{"compound": "rhombohedral CaAu3Al7", "space_group": "R-3c", "method": "DFT-r2SCAN", "rate of change of the top mode's frequency with pressure [cm-1/GPa]": 6.6, "mode Grüneisen parameter of the highest-frequency phonon": 1.90, "minimum mode Grüneisen parameter for frequencies at or above 50 cm-1": 0.2, "K_0 [GPa]": 100}
{"compound": "tetragonal copper(II) metaarsenite (CuAs2O4)", "space_group": "P42/mbc", "method": "DFT-r2SCAN", "rate of change of the top mode's frequency with pressure [cm-1/GPa]": 3.6, "mode Grüneisen parameter of the highest-frequency phonon": 0.14, "minimum mode Grüneisen parameter for frequencies at or above 50 cm-1": -1.5, "K_0 [GPa]": 30}
{"compound": "kröhnkite-type Na2Mn(SO4)2·2H2O", "method": "r2SCAN+U", "rate of change of the top mode's frequency with pressure [cm-1/GPa]": -23.4, "mode Grüneisen parameter of the highest-frequency phonon": -0.31, "minimum mode Grüneisen parameter for frequencies at or above 50 cm-1": -0.37, "K_0 [GPa]": 44}
{"compound": "tetragonal LiBeP", "space_group": "P4/nmm", "method": "DFT-r2SCAN", "rate of change of the top mode's frequency with pressure [cm-1/GPa]": 6.5, "mode Grüneisen parameter of the highest-frequency phonon": 0.65, "minimum mode Grüneisen parameter for frequencies at or above 50 cm-1": 0.42, "K_0 [GPa]": 64}
{"compound": "BeO", "space_group": "P42/mnm", "method": "DFT-r2SCAN", "rate of change of the top mode's frequency with pressure [cm-1/GPa]": 3.6, "mode Grüneisen parameter of the highest-frequency phonon": 0.77, "minimum mode Grüneisen parameter for frequencies at or above 50 cm-1": -1.47, "K_0 [GPa]": 211, "expt.": "BeO (P63mc): bulk modulus = 224.4 GPa (ground-state structure, not zinc-blende)"}
{"compound": "Fe2Mo3O8", "space_group": "Cmc21", "method": "r2SCAN+U", "remark": "In frozen waves, with the same functional and other k-points, the mode nearest to the one at 86 cm⁻¹ lies at 97, so that frequency is doubtful", "rate of change of the top mode's frequency with pressure [cm-1/GPa]": 3.1, "mode Grüneisen parameter of the highest-frequency phonon": 0.67, "minimum mode Grüneisen parameter for frequencies at or above 50 cm-1": -16.0, "K_0 [GPa]": 178, "expt.": "Fe2Mo3O8 (P63mc): bulk modulus = 138.4 GPa (295 K, synchrotron powder XRD in a diamond anvil cell)"}
{"compound": "orthorhombic SrRh2B2", "space_group": "Fddd", "method": "DFT-r2SCAN", "rate of change of the top mode's frequency with pressure [cm-1/GPa]": 7.8, "mode Grüneisen parameter of the highest-frequency phonon": 1.59, "minimum mode Grüneisen parameter for frequencies at or above 50 cm-1": 0.38, "K_0 [GPa]": 151}
{"compound": "ErV2Al20", "space_group": "Fd-3m", "method": "DFT-r2SCAN", "rate of change of the top mode's frequency with pressure [cm-1/GPa]": 6.8, "mode Grüneisen parameter of the highest-frequency phonon": 1.55, "minimum mode Grüneisen parameter for frequencies at or above 50 cm-1": 0.3, "K_0 [GPa]": 102}
{"compound": "monoclinic YAl7N8", "space_group": "Cm", "method": "DFT-r2SCAN", "rate of change of the top mode's frequency with pressure [cm-1/GPa]": 4.5, "mode Grüneisen parameter of the highest-frequency phonon": 1.10, "minimum mode Grüneisen parameter for frequencies at or above 50 cm-1": -0.8, "K_0 [GPa]": 188}
{"compound": "tetragonal Gd2NiO4", "space_group": "I4/mmm", "method": "r2SCAN+U", "rate of change of the top mode's frequency with pressure [cm-1/GPa]": 8.4, "mode Grüneisen parameter of the highest-frequency phonon": 1.88, "minimum mode Grüneisen parameter for frequencies at or above 50 cm-1": 0.78, "K_0 [GPa]": 172}
{"compound": "tetragonal Cd3ZnTe4", "space_group": "I-42m", "method": "r2SCAN+rVV10", "rate of change of the top mode's frequency with pressure [cm-1/GPa]": 7.8, "mode Grüneisen parameter of the highest-frequency phonon": 2.01, "minimum mode Grüneisen parameter for frequencies at or above 50 cm-1": -0.9, "K_0 [GPa]": 45}
{"compound": "tetragonal Si3C", "space_group": "P-4m2", "method": "DFT-r2SCAN", "rate of change of the top mode's frequency with pressure [cm-1/GPa]": 4.9, "mode Grüneisen parameter of the highest-frequency phonon": 1.03, "K_0 [GPa]": 132}
{"compound": "hexagonal SrTa4O11", "space_group": "P6322", "method": "DFT-r2SCAN", "rate of change of the top mode's frequency with pressure [cm-1/GPa]": 4.8, "mode Grüneisen parameter of the highest-frequency phonon": 0.98, "minimum mode Grüneisen parameter for frequencies at or above 50 cm-1": -2.0, "K_0 [GPa]": 185}
{"compound": "güggenite (Cu2MgO3)", "method": "DFT-r2SCAN", "rate of change of the top mode's frequency with pressure [cm-1/GPa]": 3.1, "mode Grüneisen parameter of the highest-frequency phonon": 0.53, "minimum mode Grüneisen parameter for frequencies at or above 50 cm-1": -0.1, "K_0 [GPa]": 101}